ZnAl6SiN8 (Pm), +1.5% biaxial strain in the (010) plane
functional: PET-OMat-S (machine-learned potential)
average volume per atom: 10.9 Å³ per atom

L12 Fe3Pt, uniaxially strained by -1% along [001]
functional: PBEsol
average volume per atom: 12.3 Å³ per atom
experiment: unstrained Fe3Pt (Pm-3m): volume 12.97 Å³/atom (diffraction)

Na2MgC2O6 (R-3), P = 7.5 GPa
functional: r2SCAN
average volume per atom: 9.5 Å³ per atom
experiment: Na2MgC2O6 (R-3) at ambient pressure: volume 10.54 Å³/atom (diffraction)

ZrRuN2 (R-3m), -3% uniaxial strain along [11-20]
functional: SevenNet-0+D3(BJ) (machine-learned potential)
average volume per atom: 10.7 Å³ per atom

LaZrTaO6 (P312)
functional: PBE
average volume per atom: 14.7 Å³ per atom

GeSi7C8 (P3m1), uniaxially strained by +0.75% along [0001]
functional: GFN1-xTB (tight binding)
average volume per atom: 11.5 Å³ per atom

Cu2ScAlO4 (C2/m), uniaxially strained by +0.5% along [010]
functional: r2SCAN
average volume per atom: 11.4 Å³ per atom

h-BN, uniaxially strained by -0.8% along [0001]
functional: rev-vdW-DF2
average volume per atom: 8.9 Å³ per atom
experiment: unstrained BN (P63/mmc): volume 9.04 Å³/atom (diffraction)

MnVO3 (R-3), P = 1.5 GPa
functional: PET-OMat-S (machine-learned potential)
average volume per atom: 11.0 Å³ per atom

ZrRuSi (P-62m)
functional: revTPSS
average volume per atom: 15.7 Å³ per atom
experiment: volume 15.78 Å³/atom (diffraction)

Fe7Ni (C2/m), -2% biaxial strain parallel to (001)
functional: LDA
average volume per atom: 10.1 Å³ per atom

WMoSe2Te2 (P3m1), -1.5% biaxial strain parallel to (0001)
functional: optB88-vdW
average volume per atom: 23.4 Å³ per atom